Crystal & Symmetry & Case & Functional & Remark & Result & observed \\
\hline
MnVP$_2$ & Pmn2$_1$, #31 & uniaxial strain ε = -1% along [100] & AM05 & - & volume 11.9 A^3/atom & - \\
TiN & - & uniaxial strain ε = +0.75% along [111] & GGA-PBEsol & - & electronic density of states near the Fermi level (within about 0.2 eV) 0.406 states/eV per atom; mean carrier speed at the Fermi energy 7.261 10⁵ m/s; energy difference ΔE with respect to the unstrained lattice 0.683 meV atom⁻¹; uniaxial stress (tension positive) 3.238 GPa & - \\
rock-salt TaC & Fm-3m & - & GGA-PBEsol & - & volume 11.0 A^3/atom & volume = 11.04 Å³/atom (diffraction) \\
hcp Sc & - & - & PET-OMat-S (machine-learned potential) & - & lowest ω$_{opt}$(Γ) (< 0 if imaginary) 126.2 1/cm & - \\
Fe$_5$Ni & Cmmm, #65 & (001) biaxial strain, ε = +0.75% & PET-OMat-S (machine-learned potential) & - & volume 11.7 A^3/atom & - \\
ordered Ga$_{0.5}$Al$_{0.5}$N & Cm, #8 & - & SevenNet-0+D3(BJ) (machine-learned potential) & - & volume 10.9 A^3/atom & - \\
MnPdCoPt$_5$ & Pmm2, #25 & lattice parameters set to MnPdCoNi$_5$ values & PW91 & - & magnetic moment per atom 0.59 μB/atom & - \\
Ni & Fm-3m & - & r²SCAN & - & Debye temperature Θ$_D$ from the average sound velocity 511.9 K & Debye temperature = 375 K (fcc, mean value) \\
TaNbWC$_3$ & P3m1, #156 & - & WC & doubtful: the k-mesh, or the interpolation on it, may be too coarse & electronic density of states near the Fermi level (within about 0.2 eV) 0.406 states/eV per atom & - \\
trigonal ordered HgS$_{0.25}$Se$_{0.25}$Te$_{0.5}$ & P3m1, No. 156 & - & r²SCAN & doubtful & formation energy -0.17 eV atom⁻¹ & - \\
GdScSb$_4$ & Amm2, #38 & - & GGA-PBE & - & magnetic moment per atom 1.15 μB/atom & - \\
LuPO$_4$ & I4$_1$/amd, #141 & lattice parameters set to LaPO$_4$ values & PBE0+D3(BJ)-ATM & - & computed bandgap 6.96 eV & - \\
cubic perovskite RbMnF$_3$ & - & (001) biaxial strain, ε = -2% & GGA-PBEsol & doubtful & hole effective mass (harmonic mean over directions) 2.653 m_e & - \\
PbSi$_3$C$_2$Ge$_2$ & P3m1, #156 & - & GGA-PBEsol & - & electronic density of states near the Fermi level (within about 0.2 eV) 0.174 states/eV per atom & - \\
PbZrS$_3$ & Pnma, #62 & - & GGA-PBE & - & d$_{max}$ from S to its first coordination shell 2.906 Å & - \\
Ti$_6$Ni$_{16}$Ge$_7$ & Fm$\bar{3}$m, #225 & (110) biaxial strain, ε = +2.4% & PET-MAD-S 1.6 (machine-learned potential) & - & energy difference ΔE with respect to the unstrained lattice 13.00 meV atom⁻¹; avg. in-plane stress (+ = tension) 6.731 GPa & - \\